Calculated properties

We ran r²SCAN+D4 on gray arsenic and found that its computed VBM–CBM gap is 0.00 eV. Experimentally, As (amorphous) has a band gap of 1.18 eV (300 K). We ran r²SCAN on AlGaMn2 in Pmmm, No. 47 and found that its average volume per atom is 14.0 Å³/atom. When VBaN2 in Cmce, No. 64 is calculated with r²SCAN, the average volume per atom is 16.5 Å³/atom. We ran HSEsol on Be16Zn16OTe31 in Imm2, No. 44 and found that its average volume per atom is 24.8 Å³/atom. We ran GGA-PBEsol on Cr7Nb6 in R-3m, No. 166 and found that its formation energy is 0.01 eV per atom. We ran a search for hops corrected in HSE06 (with a learned potential, which alone relaxed some or all structures) on GaHoCaO4 in Pnma, No. 62 (ion: H, by: interstitial, directions: 1) (remark: here with no correction for the supercell's size) and found that its HSE06-calculated migration energy Em of H_i along the easiest route is 0.366 eV. When MoHf15O32 in P1, No. 1 is calculated with r²SCAN, the bulk modulus B0 is 212 GPa. When V6Si5 in Ibam, No. 72 is calculated with r²SCAN, the bulk modulus B0 is 178 GPa. We ran r²SCAN+rVV10 on Cd8Zn23FeTe32 in P-42m and found that its bulk modulus B0 is 49 GPa. We ran r²SCAN on FER-type zeolite silica in Immm, No. 71 and found that its average volume per atom is 18.8 Å³/atom. In experiments on SiO2 (P3221), the volume is 12.57 Å³/atom (diffraction). When neutral V_Ga in GaMg2CuSe4 in I-42m, No. 121 is calculated with r²SCAN+rVV10, the M_tot(with vacancy) − M_tot(pristine) is 2.9 μB. When Cd8Zn8OSe7S8 in P1 is calculated with r²SCAN, the average volume per atom is 23.0 Å³/atom. When a Zn26CdO27(110) slab in F-43m, No. 216 is calculated with r²SCAN, the surface energy per unit area is 1.12 J/m2. When CaAuSn in Imm2 is calculated with r²SCAN, the theoretical density is 8.20 g/cc, the E_compound − E_competing phases is 7 meV per atom, the energy of cohesion is 3.72 eV per atom and the DOS(EF) is 0.33 per eV per atom. We ran r²SCAN on a MoLiN2(01-15) slab in R3m, No. 160 and found that its surface energy per unit area is 1.01 J/m2. We ran r²SCAN on Zn2HgSe3 in Cc, No. 9 and found that its total magnetic moment per atom is 0.00 μB per atom. We ran G₀W₀@r²SCAN, before the exciton on NaNdC2O6 in Pmc2_1, No. 26 (remark: 4f levels left out) and found that its computed fundamental gap from G0W0 without electron–hole interaction is 8.17 eV. We ran r²SCAN on the (013) surface of Sr2AgZn in Amm2 and found that its surface energy per unit area is 0.54 J/m2. We ran r²SCAN on WSn8Al15O32 in P1, No. 1 and found that its average volume per atom is 14.3 Å³/atom. When a Rh6YAs4(20-21) slab in P-6m2, No. 187 is calculated with RPBE, the RPBE molecular adsorption energy of H2 is -0.68 eV. When Ga2SiTe in I-42d, No. 122 is calculated with r²SCANh, the formation energy is -0.22 eV per atom. We ran r²SCAN on In2Ca3As4 in Pnnm, No. 58 and found that its total magnetic moment per atom is 0.00 μB per atom. When Cu_i in Pt3Pd2La in P6/mmm, No. 191 is calculated with r²SCAN (remark: with one Pd atom pushed out of its site), the partial atomic volume of a single added Cu atom is 5.6 Å^3. We ran r²SCAN on Fe13Mn3 in Amm2, No. 38 and found that its theoretical density is 7.65 g/cc, its E_compound − E_competing phases is 76 meV per atom, its energy of cohesion is 4.32 eV per atom and its DOS(EF) is 0.73 per eV per atom.